1. MgBe₃Po₂Te₂ (space group P3m1): r2SCAN+rVV10 calculated direct band gap 1.82 eV
2. Ga₂AlN₃ (space group I4̄m2): r2SCAN+rVV10 calculated direct band gap 2.93 eV [measured: Ga2AlN3 (alloy, P63mc): band gap = 4.09 eV (film, photoluminescence peak)]
3. Y₂Co₂O₇ (space group Fd3̄m): HSE calculated direct band gap 2.16 eV
4. cubic K₂Sn₂O₃: r²SCAN calculated direct band gap 1.54 eV
5. Ca2Ag4Sn3GeCl16 (space group P1): HSE calculated direct band gap 3.30 eV
6. Y₄As₂Te₃ (space group P3̄m1): HSE calculated direct band gap 1.14 eV, calculated energy gap including spin-orbit interaction 0.38 eV
7. Cd4Te2SeS (space group R3m): HSE calculated direct band gap 0.97 eV, calculated energy gap including spin-orbit interaction 0.68 eV
8. CaB₂C₂ (space group I4/mcm): HSE calculated direct band gap 1.66 eV
9. rock-salt CdS (space group Fm-3m): HSEsol calculated direct band gap 2.91 eV, calculated energy gap including spin-orbit interaction 1.09 eV, calculated density 6.13 g/cm3, energy relative to competing phases 103 meV atom⁻¹ [measured: CdS (P63mc): band gap = 2.53 eV (298 K); CdS (greenockite, hexagonal, P63mc): density = 4.82 g/cm³; CdS (wurtzite, P63mc): band gap = 2.5 eV]
10. Ag₃TaS₄ (space group P4̄3m): HSE calculated direct band gap 3.33 eV, calculated energy gap including spin-orbit interaction 2.70 eV
11. Ca2BiVO6 (space group Cmc21): HSE calculated direct band gap 4.21 eV, calculated energy gap including spin-orbit interaction 4.03 eV
12. Wadsley–Roth Nb₉VO₂₅: HSE calculated direct band gap 3.72 eV
13. Bi3GeVMoO12 (space group Fdd2): HSE calculated direct band gap 3.97 eV
14. pyrite-type SnN₂: HSE calculated direct band gap 2.66 eV
15. FeNiSb6 (space group Pn-3): r2SCANh calculated direct band gap 0.25 eV, calculated density 7.55 g/cm3, energy relative to competing phases 31 meV atom⁻¹ [measured: Fe0.5Ni0.5Sb3 (alloy, skutterudite, Im-3): density = 7.47 g/cm³ (298 K, X-ray density); FeNiSb6 (alloy, Im-3): band gap = 0.16 eV (approximate)]
16. Mg₂As₂O₇ (magnesium pyroarsenate) (space group Fd3̄m): HSEsol calculated direct band gap 2.93 eV, calculated density 5.01 g/cm3, energy relative to competing phases 110 meV atom⁻¹ [measured: Mg2As2O7 (thortveitite type, C2/m): density = 3.982 g/cm³ (directly measured density)]
17. MnGaO₃ (space group Ibca): HSE calculated direct band gap 3.29 eV
18. Ti2Ru4SnSi (space group P4/mmm): HSE calculated direct band gap 0.75 eV, calculated energy gap including spin-orbit interaction 0.71 eV
19. NaB₃N (space group P3̄m1): HSE calculated direct band gap 2.44 eV
20. Y₂MoO₆ (space group C2/c): HSE calculated direct band gap 3.44 eV, calculated energy gap including spin-orbit interaction 3.42 eV
21. PtAs₂ (platinum diarsenide) (space group Pbca): HSE calculated direct band gap 0.93 eV, calculated energy gap including spin-orbit interaction 0.46 eV [measured: PtAs2 (Pa-3): band gap = 0.5 eV]
22. BaAl₂Te₄ (space group Fddd): HSE calculated direct band gap 2.43 eV, calculated energy gap including spin-orbit interaction 2.20 eV
23. Cs₂MgSiS₄ (space group Fddd): HSE calculated direct band gap 4.36 eV, calculated density 2.83 g/cm3, energy relative to competing phases -19 meV atom⁻¹
24. Na₂ZnTiO₄ (space group Pc): HSE calculated direct band gap 5.40 eV
25. Bi₂NiO₄ (space group P4/ncc): HSE calculated direct band gap 2.61 eV, calculated energy gap including spin-orbit interaction 2.23 eV
26. Bi2Zn2Sb4Te4Se3S4 (space group P-3m1): HSE calculated direct band gap 0.71 eV, calculated energy gap including spin-orbit interaction 0.24 eV
27. SrCa₃Mn₈O₁₆ (space group P1): r2SCAN+U calculated direct band gap 1.26 eV
28. Ca₃Mg₅F₁₆ (space group P2/c): HSE calculated direct band gap 8.90 eV
29. PbMg2SnO6 (space group R3): HSE calculated direct band gap 3.38 eV, calculated energy gap including spin-orbit interaction 3.24 eV, calculated density 6.71 g/cm3, energy relative to competing phases 21 meV atom⁻¹
30. SrBi₂Se₄ (space group Pnma): r2SCAN+rVV10 calculated direct band gap 1.52 eV
31. Ga₂ZrSe₂S₂ (space group R3m): HSE calculated direct band gap 1.53 eV, calculated energy gap including spin-orbit interaction 1.05 eV
32. LiSc2Ti2N5 (space group C2): HSE calculated direct band gap 2.07 eV, calculated density 4.30 g/cm3, energy relative to competing phases 50 meV atom⁻¹